A neutral O vacancy (site 3 of 3) in Sr2MnGe2O7 [P-421m] (48-atom cell) was studied in HSE06 hybrid DFT, where its computed widest gap near the Fermi level equals 3.181 eV, its computed gap between filled and empty levels equals 3.181 eV, its net spin moment of the cell equals 20 μB and its largest spin moment on one atom equals 4.278 μB. In the lab, undoped Sr2MnGe2O7 (P-421m) shows a band gap of 3.5 eV (powder, diffuse reflectance). Within r2SCAN meta-GGA, Ni3Ru3Co [#44] is found to have a density of 10.61 g/cm³, a mean distance to the nearest neighbour of 2.491 Å, a lattice constant a of 2.599 Å, a lattice constant b of 3.615 Å, a lattice constant c of 17.92 Å and a mean distance from Ru to its 12 nearest neighbours of 2.589 Å.